First-principles data

When YMnO3 (P63cm) is calculated with r2SCAN, the average volume per atom is 12.3 Å^3/atom. As measured, it has a volume of 12.49 Å³/atom (diffraction).
We ran r2SCAN on Li3Mg5PbBi3 (R3m) and found that its average volume per atom is 26.1 Å^3/atom.
We ran r2SCAN on Ge3Si13 (P1) and found that its average volume per atom is 20.6 Å^3/atom.
When Sc2W3O12 (Pbcn) is calculated with r2SCAN, the average volume per atom is 18.4 Å^3/atom. Experimentally, it has a volume of 18.17 Å³/atom (250 K, diffraction).
We ran r2SCANh on AgCuZnGeTe4 (I-4) and found that its average volume per atom is 28.8 Å^3/atom.
When spinel CdGa2O4 (Fd-3m) is calculated with r2SCAN+rVV10, the average volume per atom is 11.3 Å^3/atom.
When BaSrMgSi2O7 (P21) is calculated with r2SCAN, the average volume per atom is 14.5 Å^3/atom.
We ran vdW-DF3-opt2 on gallium(III) telluride (Cc) and found that its average volume per atom is 31.5 Å^3/atom.
When Fe6CoGe (R-3m) is calculated with r2SCAN, the average volume per atom is 11.8 Å^3/atom.
We ran optB86b-vdW on GeSi2As3 (C2/m) and found that its average volume per atom is 23.0 Å^3/atom.
We ran r2SCANh on MgZn7Sn16O40 (Fmm2) and found that its average volume per atom is 12.9 Å^3/atom.
When Al16SnSi7Se8 (I-4) is calculated with r2SCANh, the average volume per atom is 23.7 Å^3/atom.
We ran r2SCAN+rVV10 on Bi2Se2S (Pnma) and found that its average volume per atom is 27.1 Å^3/atom.
We ran r2SCAN on HP-bismuth oxide (P31c) and found that its average volume per atom is 16.1 Å^3/atom. As measured, Bi2O3 (P-421c) has a volume of 16.91 Å³/atom (diffraction).
We ran r2SCAN on potassium stannate (Pnma) and found that its average volume per atom is 17.4 Å^3/atom. Experimentally, K2SnO3 (Pnma) has a volume of 17.66 Å³/atom (diffraction).
When scheelite-type dysprosium niobate is calculated with r2SCAN, the average volume per atom is 12.3 Å^3/atom.
When Pb16MgZn3Ti4Nb8O48 (Cm) is calculated with r2SCAN, the average volume per atom is 13.5 Å^3/atom.
When GeSiTe3 (P1) is calculated with r2SCAN+rVV10, the average volume per atom is 34.5 Å^3/atom.
We ran r2SCAN+rVV10 on Sc5AsSe4 (I4/m) and found that its average volume per atom is 20.2 Å^3/atom.
When DyCuSn (P63mc) is calculated with r2SCAN, the average volume per atom is 21.3 Å^3/atom.
We ran vdW-DF-cx on tsumoite (bismuth monotelluride) and found that its average volume per atom is 33.9 Å^3/atom. Experiment gives it a volume of 33.94 Å³/atom (diffraction).
When SrAg2SnS4 (I222) is calculated with r2SCAN, the average volume per atom is 24.0 Å^3/atom.
We ran r2SCAN on Ta4BeB3 (Pmm2) and found that its average volume per atom is 11.6 Å^3/atom.
When Tl2PbBi (P4mm) is calculated with r2SCAN, the average volume per atom is 31.9 Å^3/atom.